DFT results

trigonal titanium tantalum gallium nitride Ti3TaGa2N2 (space group P3m1); r2SCAN meta-GGA; density: 7.80 g/cm³; energy above competing phases: 59 meV/atom; cohesive energy: 5.84 eV/atom; states at Fermi level: 0.45 per eV per atom
orthorhombic lithium indium sulfide LiInS2 (space group Pna21); r2SCAN meta-GGA; density: 3.37 g/cm³; cohesive energy: 3.61 eV/atom [experimental value: density = 3.54 g/cm³ (orthorhombic)]
orthorhombic palladium telluride Pd3Te2 (space group Cmcm), (110) facet; r2SCAN meta-GGA; adsorption energy of O by r2SCAN: 2.25 eV; adsorption energy of CO by r2SCAN: -0.94 eV; adsorption energy of O less that of CO by r2SCAN: 3.183 eV
orthorhombic rubidium telluride Rb2Te2 (space group Pbam); r²SCAN+rVV10; formation energy: -1.03 eV/atom
Y4ZrN5 (space group C2/m), (31-2) surface; r2SCAN meta-GGA (remark: on (31−2), N next to Y, H to N); energy of NH3's fragments side by side in r2SCAN: -0.98 eV
Ta3SiC (space group Cmcm), (130) surface; r2SCAN meta-GGA; work function: 4.29 eV
rhombohedral La4SiO2 (space group R-3m); r2SCAN meta-GGA; bulk modulus: 64 GPa
monoclinic tantalum niobium carbide Ta4Nb2C5 (space group C2/m), O_{i}; r2SCAN meta-GGA; binding energy of one added O atom: 2.83 eV; volume that one added O atom takes up: 2.7 Å³; change of the cell's net moment with one O atom added: 0.00 μB
orthorhombic bismuth gallium oxide Bi3GaO6 (space group Cmc21), (110) facet; the study of adsorption in HSE06+D4 (starting from r²SCAN's structures); adsorption energy of OH by HSE06+D4: 1.334 eV
HfZrC (space group C2/m), (100) surface; r2SCAN meta-GGA; work function: 4.50 eV
cubic calcium boride CaB6 (space group Pm-3m), (211) facet; DFT (PBEsol); surface energy: 2.39 J/m2
trigonal tantalum selenide Ta2Se (space group P-3m1); optB86b-vdW; volume: 19.8 Å³/atom [experimental value: Ta2Se (P4/nmm): volume = 18.67 Å³/atom (diffraction)]
orthorhombic GdMnO3, (100) facet; r2SCAN meta-GGA (remark: on (100), O next to Gd, H to Gd and O); barrier to splitting adsorbed H2O in the try's functional: 0.06 eV; transition-state energy for splitting H2O in the try's functional: -0.97 eV
orthorhombic Ca(VO)2(PO4)2 (space group Fdd2); r²SCAN+U (remark: the magnetic order is undecided); magnetic moment: 0.13 μB/atom
orthorhombic vanadium iron boride VFe2B4 (space group Immm); DFT (PBEsol); formation energy: -0.61 eV/atom
cubic calcium titanium oxide Ca6TiO8 (space group Fm-3m); r2SCAN meta-GGA; shear modulus: 78 GPa; Young's modulus: 190 GPa